Computed values

According to GFN1-xTB (tight binding), Co$_3$NiSi$_8$ (Pmmm) ((001) plane strained biaxially by +1%) has a cell volume per atom of 14.0 Å^3/atom.

According to LDA, AgIn (Fd-3m) has a cell volume per atom of 19.4 Å^3/atom.

According to MACE-MPA-0 (machine-learned potential), CaSrHfSnO6 (Pmmm) has a cell volume per atom of 13.8 Å^3/atom.

At the r²SCAN level, Ag$_3$BiS$_3$ (R3c) shows a cell volume per atom of 22.8 Å^3/atom.

At the GGA-PBE level, Li$_2$TaNbO$_6$ (P4/m) (at 6 gigapascals) shows a cell volume per atom of 11.1 Å^3/atom.

At the CHGNet 0.3.0 (machine-learned potential) level, rock-salt NbC (Fm-3m) (at 1.5 GPa) shows a cell volume per atom of 11.4 Å^3/atom. Experimentally, NbC (Fm-3m) at ambient pressure has a volume of 11.16 Å³/atom (diffraction).

At the PBE+D3(BJ) level, Sn$_2$S$_3$Te (P3m1) ((0001) plane strained biaxially by +1.2%) shows a cell volume per atom of 24.9 Å^3/atom.

At the PET-OMAD-S+D3(BJ) (machine-learned potential) level, hexagonal Al<sub>2</sub>GaInN<sub>4</sub> (P-6m2, hexagonal) shows a cell volume per atom of 11.3 Å^3/atom.

According to r²SCAN, rutile manganese difluoride (P4$_2$/mnm) has a cell volume per atom of 13.0 Å^3/atom. In experiments on MnF2 (P42/mnm), the volume is 13.10 Å³/atom (diffraction).

At the GGA-PBE level, Tb$_4$NiSb (P4/mcc) shows a cell volume per atom of 26.9 Å^3/atom.

At the WC level, InLiSe (P4/mmm) shows a cell volume per atom of 24.7 Å^3/atom.

According to PET-OMat-S (machine-learned potential), SrBiSbO$_6$ (P312) (at 5 gigapascals) has a cell volume per atom of 15.0 Å^3/atom.

According to SevenNet-0 (machine-learned potential), Pb$_2$HfTiO$_6$ (P4/mmm) (at 1.5 gigapascals) has a cell volume per atom of 13.4 Å^3/atom.

At the PET-OMat-S (machine-learned potential) level, Sr$_2$BN$_2$Br (R-3m) ((0001) plane strained biaxially by -1%) shows a cell volume per atom of 21.9 Å^3/atom.

At the GGA-PBE level, Ag$_2$Bi$_2$Se$_3$S (Imm2) shows a cell volume per atom of 24.8 Å^3/atom.

According to GFN1-xTB (tight binding), In$_5$P$_4$Sb (I-4m2) (under uniaxial strain of +1% in the [100] direction) has a cell volume per atom of 28.0 Å^3/atom.

According to r²SCAN, HfPd$_3$ (R-3m) has a cell volume per atom of 15.8 Å^3/atom. As measured, HfPd3 (P63/mmc) has a volume of 15.57 Å³/atom (diffraction).

At the r²SCAN level, Al$_3$NPAs (P3m1) ((0001) plane strained biaxially by +2%) shows a cell volume per atom of 18.1 Å^3/atom.

According to GGA-PBEsol, L12 Pd$_3$Fe has a cell volume per atom of 13.9 Å^3/atom.

According to GGA-PBE, TaTi$_3$N$_4$ (P-3m1) has a cell volume per atom of 10.2 Å^3/atom.

At the GGA-PBE level, HfRu2IrO8 (C2/m) shows a cell volume per atom of 11.3 Å^3/atom.

At the r²SCAN level, YGaN$_2$ (P4/mmm) shows a cell volume per atom of 12.6 Å^3/atom.

At the PET-OMat-S (machine-learned potential) level, WSi$_2$ (tungsten silicide) (P6/mmm) shows a cell volume per atom of 14.1 Å^3/atom. As measured, WSi2 (I4/mmm) has a volume of 13.48 Å³/atom (diffraction).

At the GGA-PBE level, TiBiFe2O6 (R3) (at 6 GPa) shows a cell volume per atom of 11.3 Å^3/atom.